At the HSE level, yttrium orthoaluminate (Pnma) shows a theoretical E_gap of 7.4 eV.
According to B3LYP, Hf2GeS4Se2 (Cm) (-1% uniaxial strain along [010]) has a theoretical E_gap of 1.3 eV.
According to HSE12s, hcp lead (P6_3/mmc) (started as hcp) has a theoretical E_gap of 0.0 eV. Experiment gives Pb (Fm-3m) a band gap of 0 eV (a metal, no gap).
According to HISS, Hf2RhAu3 (P4mm) (-0.5% uniaxial strain along [110]) has a theoretical E_gap of 0.0 eV.
At the r²SCAN level, Hf3CO2 (Immm) (+2% biaxial strain in the (001) plane, other dimensions held) shows a theoretical E_gap of 0.0 eV.
At the r²SCAN+SOC level, B2 MnNi (Pm-3m) (+3% uniaxial strain along [001]) shows a theoretical E_gap of 0.0 eV. Measurements on unstrained MnNi (L1_0, P4/mmm) find a band gap of 0 eV (a metal, no gap).
According to RS-DDH, AlB2N3 (I-4m2) (+0.5% biaxial strain in the (001) plane) has a theoretical E_gap of 5.0 eV.
At the HISS level, HgCdS2 (R3m) shows a theoretical E_gap of 1.5 eV.
According to r²SCAN+rVV10, Cu5Os (Cmmm) has a theoretical E_gap of 0.0 eV.
At the r²SCAN level, NiMo (Pmma) (on the lattice of MoPt) shows a theoretical E_gap of 0.0 eV.
According to BEEF-vdW, W5Mo4 (C2/m) has a theoretical E_gap of 0.0 eV.
According to MS-PBEl, Ba2SrInN (P4/mmm) has a theoretical E_gap of 0.0 eV.
At the HSEsol level, ZnRhSc2 (P4/mmm) shows a theoretical E_gap of 0.0 eV.
At the N12 level, AlZnPdRh (P4mm) (at 12 GPa) shows a theoretical E_gap of 0.0 eV.
At the HSE06+D3(BJ) level, vanadium disulfide (R-3m) (remark: doubtful) shows a theoretical E_gap of 0.3 eV.
At the GGA-PBEsol level, CdZn2S3 (I-4m2) shows a theoretical E_gap of 1.6 eV.